When cubic Rh₄Fe₃Sc (space group Im-3m) (double counting: fixed, bands: r2scan, kelvin: 600) is calculated with r2SCAN+DMFT at 600 K with a fixed double counting, paramagnetic, the paramagnet's gap by DMFT is 0.0 eV, the paramagnet's largest lasting local moment along one axis by DMFT is 2.80 μB and the largest instantaneous local moment along one axis by DMFT is 2.96 μB. When cubic Ni₃Co₅ (space group Im-3m) (double counting: fixed, bands: pbesol, kelvin: 600) is calculated with PBEsol+DMFT at 600 K with a fixed double counting, paramagnetic, the paramagnet's gap by DMFT is 0.0 eV, the mass enhancement by DMFT is 3.62, the electronic heat capacity coefficient γ by DMFT, per formula unit is 275.3 mJ/(mol K²), the paramagnet's largest lasting local moment along one axis by DMFT is 1.30 μB and the largest instantaneous local moment along one axis by DMFT is 1.76 μB. We ran PBEsol+DMFT at 600 K with a fixed double counting, paramagnetic on monoclinic Ti₈Ni₂CaNaN₁₂ (space group C2/m) (double counting: fixed, bands: pbesol, kelvin: 600) and found that its paramagnet's gap by DMFT is 0.0 eV, its mass enhancement by DMFT is 3.43, its electronic heat capacity coefficient γ by DMFT, per formula unit is 99.0 mJ/(mol K²), its paramagnet's largest lasting local moment along one axis by DMFT is 0.63 μB and its largest instantaneous local moment along one axis by DMFT is 1.36 μB. We ran r2SCAN+DMFT at 600 K with a fixed double counting, paramagnetic on tetragonal Ga₂Ir₂OsMn₇ (space group I-4m2) (double counting: fixed, kelvin: 600) and found that its paramagnet's gap by DMFT is 0.0 eV, its paramagnet's largest lasting local moment along one axis by DMFT is 3.16 μB and its largest instantaneous local moment along one axis by DMFT is 3.44 μB. We ran PBEsol+DMFT at 600 K, paramagnetic on rhombohedral MoBaO₃ (space group R-3m) (double counting: following, bands: pbesol, kelvin: 600) and found that its paramagnet's gap by DMFT is 0.0 eV, its mass enhancement by DMFT is 1.56, its electronic heat capacity coefficient γ by DMFT, per formula unit is 9.9 mJ/(mol K²), its paramagnet's largest lasting local moment along one axis by DMFT is 0.56 μB and its largest instantaneous local moment along one axis by DMFT is 1.73 μB. We ran PBEsol+DMFT at 600 K with a fixed double counting, paramagnetic on MnP-type FeAs (double counting: fixed, bands: pbesol, kelvin: 600) and found that its paramagnet's gap by DMFT is 0.0 eV, its mass enhancement by DMFT is 2.00, its electronic heat capacity coefficient γ by DMFT, per formula unit is 16.7 mJ/(mol K²), its lasting local moment by DMFT is 0.71 μB and its instantaneous local moment by DMFT is 1.85 μB. Measurements on FeAs (Pnma) find a band gap of 0 eV (metallic, no gap). We ran r2SCAN+DMFT at 600 K with a fixed double counting, paramagnetic on FeRuAl2 (space group Fm-3m) (double counting: fixed, bands: r2scan, kelvin: 600) and found that its paramagnet's gap by DMFT is 0.0 eV. We ran r2SCAN+DMFT at 600 K with a fixed double counting, paramagnetic on trigonal VHf₄C₃As₂ (space group P-3m1) (double counting: fixed, bands: r2scan, kelvin: 600) and found that its paramagnet's gap by DMFT is 0.0 eV, its paramagnet's largest lasting local moment along one axis by DMFT is 0.68 μB and its largest instantaneous local moment along one axis by DMFT is 1.96 μB. When MnPd4B (space group Cmmm) (double counting: fixed, bands: r2scan, kelvin: 600) is calculated with r2SCAN+DMFT at 600 K with a fixed double counting, paramagnetic, the paramagnet's gap by DMFT is 0.0 eV, the paramagnet's largest lasting local moment along one axis by DMFT is 4.25 μB and the largest instantaneous local moment along one axis by DMFT is 4.31 μB. We ran PBEsol+DMFT at 600 K with a fixed double counting, paramagnetic on hexagonal Nb₄TiSe₈ (space group P6₃/mmc) (double counting: fixed, bands: pbesol, kelvin: 600) and found that its paramagnet's gap by DMFT is 0.0 eV, its mass enhancement by DMFT is 1.69, its electronic heat capacity coefficient γ by DMFT, per formula unit is 17.2 mJ/(mol K²), its paramagnet's largest lasting local moment along one axis by DMFT is 0.63 μB and its largest instantaneous local moment along one axis by DMFT is 1.70 μB. We ran PBEsol+DMFT at 600 K with a fixed double counting, paramagnetic on CaMgCo2Cu2 (space group Imm2) (double counting: fixed, bands: pbesol, kelvin: 600) and found that its paramagnet's gap by DMFT is 0.0 eV, its mass enhancement by DMFT is 2.13, its electronic heat capacity coefficient γ by DMFT, per formula unit is 54.9 mJ/(mol K²), its paramagnet's largest lasting local moment along one axis by DMFT is 0.77 μB and its largest instantaneous local moment along one axis by DMFT is 1.50 μB. We ran r2SCAN+DMFT at 600 K with a fixed double counting, paramagnetic on rhombohedral Co₁₆VLa₂ (space group R3m) and found that its paramagnet's gap by DMFT is 0.0 eV, its largest instantaneous local moment along one axis by DMFT is 1.89 μB and its paramagnet's largest lasting local moment along one axis by DMFT is 0.56 μB. We ran PBEsol+DMFT at 600 K with a fixed double counting, paramagnetic on tetragonal Pd₂NiCo (space group P4/mmm) and found that its paramagnet's gap by DMFT is 0.0 eV, its largest instantaneous local moment along one axis by DMFT is 1.98 μB and its paramagnet's largest lasting local moment along one axis by DMFT is 1.81 μB. When AgNiO3 (space group Cmmm) (double counting: fixed, bands: r2scan, kelvin: 600) is calculated with r2SCAN+DMFT at 600 K with a fixed double counting, paramagnetic, the paramagnet's gap by DMFT is 0.0 eV, the mass enhancement by DMFT is 1.50, the electronic heat capacity coefficient γ by DMFT, per formula unit is 7.4 mJ/(mol K²), the paramagnet's largest lasting local moment along one axis by DMFT is 0.29 μB and the largest instantaneous local moment along one axis by DMFT is 1.22 μB. When tetragonal CoFeLu₂C₂ (space group P4₂/mcm) (double counting: fixed, bands: r2scan, kelvin: 600) is calculated with r2SCAN+DMFT at 600 K with a fixed double counting, paramagnetic, the paramagnet's gap by DMFT is 0.0 eV. We ran r2SCAN+DMFT at 600 K with a fixed double counting, paramagnetic on tetragonal Mn₆VNb (space group P4/mmm) (double counting: fixed, bands: r2scan, kelvin: 600) and found that its paramagnet's gap by DMFT is 0.0 eV, its paramagnet's largest lasting local moment along one axis by DMFT is 2.99 μB and its largest instantaneous local moment along one axis by DMFT is 3.34 μB.